Calculated properties

## α-magnesium sulphate
a hybrid's calculation of manganese's light (HSE06 ΔSCF on r²SCAN+U's structure, scaled to measurement) results
Eem(Mn²⁺): 1.974 eV

## AlSe in R-3m
HSE06+D3 results
calculated Eg (direct): 2.93 eV
calculated band gap including spin-orbit coupling: 1.62 eV
crystallographic density Dx: 3.67 g/cm³
decomposition energy ΔEd (compound minus competing phases): 46 meV per atom

## TiGe2 in Cmcm
r²SCAN results
calculated VBM–CBM gap: 0.00 eV
observed: TiGe2 (Fddd): band gap = 0 eV (metallic, no gap)

## epsilon-titanium(II) oxide
r²SCAN results
volume per atom: 10.3 Å^3/atom
observed: TiO (Fm-3m): volume = 9.89 Å³/atom (diffraction)

## Al5 Mn1 in P-62m
r²SCAN results
energy cost of the most favourable interchange of two atoms of different species: 0.24 eV

## silver(I) nitrate (AgNO3) in R3c
r²SCAN results
crystallographic density Dx: 4.49 g/cm³
decomposition energy ΔEd (compound minus competing phases): -62 meV per atom
E_coh: 3.51 eV per atom
observed: AgNO3 (orthorhombic, Pbca): density = 4.35 g/cm³

## Nb4CoSi in P4/mcc
r²SCAN results
crystallographic density Dx: 7.97 g/cm³
decomposition energy ΔEd (compound minus competing phases): 25 meV per atom
E_coh: 6.18 eV per atom
DOS(EF): 0.88 per eV per atom

## gadolinium chromate(V) (GdCrO4) in I41/amd
r²SCAN+U results
calculated Eg (direct): 0.61 eV

## MnP-type palladium monogermanide
LDA results
crystallographic density Dx: 9.63 g/cm³
decomposition energy ΔEd (compound minus competing phases): -69 meV per atom
DOS(EF): 0.25 per eV per atom

## CaSb2 in P21/m
r²SCAN+rVV10 results
crystallographic density Dx: 5.47 g/cm³
decomposition energy ΔEd (compound minus competing phases): -2 meV per atom
E_coh: 3.32 eV per atom
DOS(EF): 0.20 per eV per atom

## B3 Ir2(10-10) surface in P63/mmc
the study of adsorption in HSE06 (starting from r²SCAN's structures) results
H adsorption energy (HSE06): -0.045 eV

## B1 Rh6 Ti2 in Fm-3m
r²SCAN results
crystallographic density Dx: 10.00 g/cm³
decomposition energy ΔEd (compound minus competing phases): -62 meV per atom
E_coh: 6.09 eV per atom
DOS(EF): 0.56 per eV per atom

## Gd3GaO6 in Cmc21
r²SCAN results
remark: without LO-TO splitting
maximum zone-center phonon frequency (no LO-TO splitting): 663 cm⁻¹

## Ge1 Zr3(120) surface in P42/n
r²SCAN+rVV10 results
WF: 3.73 eV

## Y5Sb4Se in Immm, (103) surface
r²SCAN+rVV10 results
surface formation energy: 0.91 J/m2

## Ce4 Li3 O4 S4(116) surface in I-42m
r²SCAN results
remark: may be polar
surface formation energy: 0.81 J/m2

## Bi2 Ge1 Te4(0001) surface in R-3m
the study of adsorption in HSE06 (starting from r²SCAN+rVV10's structures) results
H adsorption energy (HSE06): 1.30 eV

## As1 Sb2 Se2 in C2/m
r²SCAN+D4 results
shear modulus G: 18 GPa
modulus of elasticity: 46 GPa

## Ag2 La1 Te4 Tl2 in C2/m
r²SCAN+rVV10 results
incompressibility: 31 GPa

## N1 Ti4 Zr1 in C2/c
r²SCAN results
crystallographic density Dx: 5.14 g/cm³
decomposition energy ΔEd (compound minus competing phases): 54 meV per atom
E_coh: 5.55 eV per atom
DOS(EF): 0.60 per eV per atom

## La1 O4 Y1 in Cm, As_O center
the study of a defect (r²SCAN, against HSE06's band edges) results
defect formation energy E_f (EF at midgap, most favorable chemical potentials): 8.03 eV

## Cr7 Fe1 Mn16 O32 in P-1
HSE06 results
volume per atom: 10.9 Å^3/atom

## Al1 Ba3 Zn2 in C2/c
r²SCAN results
volume per atom: 35.4 Å^3/atom

## Na24Er7InBr48 in P-1
r²SCAN+rVV10 results
crystallographic density Dx: 4.17 g/cm³
decomposition energy ΔEd (compound minus competing phases): 9 meV per atom

## rhombohedral KNbO3 in R3m
G0W0 with spin-orbit coupling results
calculated VBM–CBM gap: 3.92 eV

## B3 Ru2(10-10) surface in P63/mmc
r²SCAN results
surface formation energy: 2.67 J/m2

## Ir1 Ti6 Zn1 in Pm-3
r²SCAN results
volume per atom: 15.9 Å^3/atom

## MgCu5Ga7 in Imm2
r²SCAN results
mean E_vac for a set of vacancies: 0.07 eV

## Co2 Ge3 Zr3 in Cmcm
r²SCAN results
remark: the magnetic order is undecided
maximum local magnetic moment: 1.03 μ_B
spontaneous magnetization: 0.00 T
absolute spin polarisation at the Fermi level: 0.00 %
energy of the lowest non-ferromagnetic order relative to the ferromagnetic state: -2 meV per magnetic atom

## tetragonal CaTiO3 in I4/mcm
HSE06 results
calculated Eg (direct): 3.86 eV
crystallographic density Dx: 4.06 g/cm³
decomposition energy ΔEd (compound minus competing phases): 16 meV per atom
observed: CaTiO3 (orthorhombic perovskite, Pnma): smallest direct gap = 3.5 eV (Gamma-Gamma, approximate); CaTiO3 (perovskite, Pnma): density = 4 g/cm³ (approximate)

## Be1 Cu2 Si1 Te4(111) surface in I-42m
r²SCAN+rVV10 results
remark: may be polar
surface formation energy: 0.61 J/m2

## full-Heusler Sr2AuBi
the study of doping limits (r²SCAN, against HSE06's band edges) results
VBM-referenced Fermi energy at the hole-doping limit: 0.09 eV